First-principles data

Compound	Symmetry	System	Theory	Remark	Result	experiment
ordered BaS0.5Te0.5	R3m, no. 160	-	HSE06	-	theoretical smallest direct gap 2.761 eV	-
AuIr4Lu	F-43m, no. 216	-	MACE-MPA-0 (machine-learned potential)	-	bulk modulus 208 GPa	-
OTi6	P-31m, no. 162	(11-20) plane strained biaxially by -2%	PBEsol	-	lowest optical phonon at the zone centre (negative if imaginary) 145.9 cm⁻¹	-
Ag2FrRbTe2	P-3m1, no. 164	[11-20], [1-100] shear strain component = +3.38%	r2SCAN+SOC	-	energy relative to the unstrained cell 2.241 meV/atom; shear stress 0.578 GPa	-
Ni2Si2Zr	I4/mmm, no. 139	+1.5% axial strain in the [001] direction	BLYP	-	volume 14.5 Å³ per atom	unstrained Ni2Si2Zr (I4/mmm): volume 13.61 Å³/atom (diffraction)
Al4AsN3	Pmm2, no. 25	-	PBEsol	-	volume 12.6 Å³ per atom	-
AlO2STi4	P-6m2, no. 187	-	HSE12s	-	volume 12.1 Å³ per atom	-
Cd2SSeTe2Zn2	Fmm2, no. 42	-	PBEsol+D3(BJ)+U	-	hole mass (harmonic mean over directions) 0.197 m_e; energy of mixing from Cd4SSeTe2 and Zn4SSeTe2 in the I-42m structure 10.90 meV/atom	-
Br5Li3Tl2	C2/m, no. 12	(001) plane strained biaxially by -0.5%	optB88-vdW	-	energy relative to the unstrained cell 0.166 meV/atom; mean in-plane stress, positive in tension -0.194 GPa	-
AsGaInP	Pmm2, no. 25	-1.2% axial strain in the [001] direction	r2SCAN	-	lattice constant a 4.079 Å; lattice constant b 4.106 Å; lattice constant c 5.747 Å; density 5.010 g/cm³; mean distance to the nearest neighbour 2.455 Å; shortest distance from Ga to its first shell of neighbours 2.407 Å	-
CaY2Ag2Au	I4mm	-	LDA	-	density of states within about 0.4 eV of the Fermi level 0.698 states/eV per atom	-
AlGaN4Sc2	C2/m, no. 12	-	PBEsol	without LO-TO splitting	highest zone-center phonon frequency 661 cm⁻¹	-
Cu2Ti	P6/mmm, no. 191	-	SevenNet-l3i5 (machine-learned potential)	without LO-TO splitting	highest zone-center phonon frequency 248 cm⁻¹	-
F5HgRb2	P4/mmm, no. 123	cell parameters taken from Cs2HgF5	PET-MAD-S 1.6 (machine-learned potential)	-	lowest optical phonon at the zone centre (negative if imaginary) -35.84 cm⁻¹	-
beta-gallium sesquioxide	C2/m, no. 12	-	r2SCAN	without LO-TO splitting	highest zone-center phonon frequency 761 cm⁻¹	highest zone-centre phonon 766.2 cm⁻¹ (beta (monoclinic), single crystal, Raman spectroscopy)
BCaMg2N3	P63/mmc, no. 194	(0001) plane strained biaxially by -1%	r2SCAN	-	strain normal to the (0001) plane 0.288 %	-
CN2Ta2V	Pm, no. 6	-	PET-OMAD-S (machine-learned potential)	-	shear modulus (Hill average) 151.9 GPa; Young's modulus (Hill average) 385.5 GPa; Poisson's ratio (Hill average) 0.269; longitudinal speed of sound in a polycrystal 6.402 km/s; transverse speed of sound in a polycrystal 3.601 km/s; elastic Debye temperature 541.4 K	-
MnIrTe	F-43m	-	PBEsol	-	elastic Debye temperature 208.5 K	-
AgCd2InS4	I-42m, no. 121	-	GW (G₀W₀@HSE06)	-	theoretical band gap 2.00 eV	-
MgCd2ZnSe4	P3m1	-	r2SCAN	-	mean electron effective mass 0.13 electron masses	-
antifluorite dicalcium silicide	-	-	r2SCAN	without LO-TO splitting	highest zone-center phonon frequency 227 cm⁻¹	-
Ca2Ga2In	Immm, no. 71	-	HSE06	-	density of states within about 0.2 eV of the Fermi level 0.504 states/eV per atom	-
LiYPdSi	F-43m	-	WC	-	mean electron effective mass 0.47 electron masses	-
Sr2La2O2S3	C2/m	-	HSE06	-	theoretical smallest direct gap 3.368 eV	-